First-principles data

Formula  Symmetry  System  Method  Remark  Top optical phonon [cm-1]  lab value
Ba2SnRuO6  P4/mmm, #123  -  SevenNet-l3i5 (machine-learned potential)  without LO-TO splitting  647  -
GaAl3N4  P-43m, #215  under 16 GPa  CHGNet 0.3.0 (machine-learned potential)  without LO-TO splitting  716  -
HfZr3O8  Pmm2  -  DFT-PBE  without LO-TO splitting  676  -
InBN2  P-4m2, #115  -  SCAN  without LO-TO splitting  893  -
ScTaO4  Pc  at 6 GPa  DFT-PBEsol  without LO-TO splitting  806  -
ScHfCu2  P4/mmm, #123  uniaxial strain ε = +1% along [100]  MACE-MPA-0 (machine-learned potential)  without LO-TO splitting  162  -
In3Al2BN6  P31m  +1% uniaxial strain along [0001], other dimensions held  DFT-PBE  without LO-TO splitting  865  -
Zn2Br3I  P-6m2  -  DFT (LDA)  without LO-TO splitting  186  -
In2PI  P-6m2, #187  -  DFT (LDA)  without LO-TO splitting  345  -
Nb4GeC3  P-43m, #215  -  DFT (r2SCAN)  without LO-TO splitting  621  -
Mg2BVO6  R3  -  DFT-PBEsol  without LO-TO splitting  1127  -
orthorhombic silicon diselenide  Ibam, #72  -  PBE+D3(BJ)  without LO-TO splitting  492  highest zone-centre phonon = 515 cm⁻¹ (bulk chain structure of edge-sharing tetrahedra, Raman)